According to HSE06, the (10-11) surface of Ni3Si4 (space group R-3m) (9.3 Å film) has a work function of 4.99 eV.
According to r2SCAN+SOC, NbPt3 (space group I4/mmm) has a density of states within about 0.4 eV of the Fermi level of 0.525 states/eV per atom.
At the HSE06 level, BaZrO3 (space group R-3c) shows a volume of 14.7 Å³/atom. When BaZrO3 (Pm-3m) is measured, the volume is 14.73 Å³/atom (diffraction).
According to PBEsol+SOC, the (101) facet of U2O2Te (space group I4/mmm) (thickness t = 11.1 Å) has a net magnetic moment of 1.04 μB/atom.
According to LDA, a Sc_Y center in YIrZn (space group P31m) (site fraction 1/9) (remark: doubtful: it includes the strain energy of another functional's geometry) has a substitution energy of 0.13 eV.
At the PET-OMat-S (machine-learned potential) level, HgZnSe2 (space group I-42d) shows a formation energy of -0.44 eV/atom.
At the SevenNet-0+D3(BJ) (machine-learned potential) level, an O_S center (site 2 of 2) in SrB2S4 (space group P2/m) (site fraction 1/16) shows a substitution energy of -2.36 eV.
According to vdW-DF3-opt2, a B_i[0] center in CsCl-type CaPd (space group Pm-3m) (cell size N_atoms = 32) has a density of states within about 0.4 eV of the Fermi level of 0.407 states/eV per atom.
At the LDA level, a two-dimensional crystal of ordered Sb2Se1.5Te1.5 (space group Cm) (1L) (remark: doubtful: it includes the strain energy of another functional's geometry) shows a formation energy of -0.13 eV/atom.
According to GGA-PBEsol, the (110) surface of HfTiSe4 (space group Imma) (5.2 Å film) has a surface energy of 0.48 J/m2.
According to HSE03, the (11-20) facet of ScSH (space group P-6m2) (thickness t = 5.2 Å) has an ionization energy of 5.15 eV.
At the GGA-PBEsol level, a V_Pt[0] center in PtPdSi2 (space group P21/m) (32-atom cell, μ_i = μ_i(pure element)) shows a formation energy of 2.36 eV.
According to HSE06, the (100) facet of Sc4AsTe3 (space group I4/mmm) (thickness t = 8.5 Å) (remark: doubtful: it includes the strain energy of another functional's geometry) has a surface energy of 0.41 J/m2.
According to optPBE-vdW, Zn substituting for Mn (4-fold site) in Mn5NiS8 (space group I-4m2) (1 in 10) (remark: doubtful: the average over energy may be far from the value at the Fermi level itself, and can even change the other way) has a spin polarisation near the Fermi level of -48.87 %.
According to GGA-PBEsol, Cu12AlAg3 (space group Immm) (remark: doubtful: it relaxed to a cell whose proportions differ from the given one's by over 8%) has a density of states within about 0.4 eV of the Fermi level of 0.301 states/eV per atom and an energy of mixing from Cu3Al and Cu3Ag in the Immm structure of -1.535 meV/atom.
According to HSE06, a Cd_Te[0] center (next to 4 Cd) in Cd5HgSe4Te2 (space group Cm) (36-atom cell, μ_i = μ_i(pure element)) has a formation energy of 3.14 eV.
At the BLYP level, the (11-20) surface of V2GaC (space group R-3m) (7.3 Å film) shows a density of states within about 0.2 eV of the Fermi level of 0.719 states/eV per atom.
At the r2SCANh level, a Ge_As center in Cs2SrCdAs2 (space group P-4m2) (site fraction 1/16) shows a calculated widest gap near the Fermi level of 1.210 eV, a calculated gap between filled and empty levels of 1.210 eV, a net spin moment of the cell of 1 μB and a largest spin moment on one atom of 0.504 μB.
According to TASK, the (11-20) surface of MgAlB4 (space group P6/mmm) (7.6 Å film) has a density of states within about 0.2 eV of the Fermi level of 0.178 states/eV per atom.
According to r²SCAN, Ga substituting for Zn (site 2 of 8) in Zn8S3Se4Te (space group P3m1) (1 in 24) has a lattice constant a of 3.979 Å, a lattice constant c of 26.16 Å, a mean distance from the doped site to its 4 nearest neighbours of 2.570 Å and a change in volume per atom of 0.908 %.
According to GGA-PBEsol, a Sr_La center in LaGa2Al2 (space group I4/mmm) (site fraction 1/9) has a density of states within about 0.4 eV of the Fermi level of 0.432 states/eV per atom.
At the GGA-PBEsol level, the (101) surface of PtTe (space group P42/mmc) (3.4 Å film) shows a surface energy of 0.78 J/m2.
At the r²SCAN level, a V_Sn[0] center in CsRbSn2O3 (space group R-3m) (28-atom cell, μ_i = μ_i(pure element)) shows a formation energy of 4.52 eV.
According to PET-OMat-S (machine-learned potential), the (110) facet of ZrNiB4 (space group Cmmm) (thickness t = 11.2 Å) has a surface energy of 2.94 J/m2.
At the HSE06 level, RbSe3 (space group P-1) shows a formation energy of -0.57 eV/atom.
According to MACE-MPA-0 (machine-learned potential), BaSrY2O5 (space group Cm) has a transverse speed of sound in a polycrystal of 2.828 km/s and an elastic Debye temperature of 364.3 K.
According to PBEsol+DMFT, PrRh2Si2 (space group I4/mmm) (remark: 4f levels left out) has a calculated band gap of 0.00 eV. In experiments on it, the band gap is 0 eV (ThCr2Si2-type body-centred tetragonal, metallic, no gap).
According to r2SCAN+SOC, an Y_Ga[0] center (next to 5 Ga) in YAuGa6 (space group P4/mmm) (cell size N_atoms = 32) has a density of states within about 0.4 eV of the Fermi level of 0.295 states/eV per atom.
According to HSE06, BaCaSn2O6 (space group Pmn21) has a calculated widest gap near the Fermi level of 3.369 eV and a calculated gap between filled and empty levels of 3.369 eV.
According to r2SCAN+SOC, a V_Ag[0] center (site 3 of 3) in YAg9Bi2 (space group P-1) (36-atom cell, μ_i = μ_i(pure element)) (remark: doubtful: it includes the strain energy of another functional's geometry) has a formation energy of 0.52 eV.
According to PBEsol+DMFT, the (100) surface of SrFeCoSi2 (space group I-4m2) (5.9 Å film) has a largest lasting moment of a d shell in the paramagnet of 1.581 μB and a largest instantaneous moment of a d shell of 2.109 μB.
At the GGA-PBEsol level, the (10-10) facet of ScMnGe (space group P-62m) (thickness t = 16.9 Å) shows a mean distance to the nearest neighbour of 2.555 Å, a distance between the film's outermost nuclei of 15.77 Å and a shortest distance between two atoms of 2.437 Å.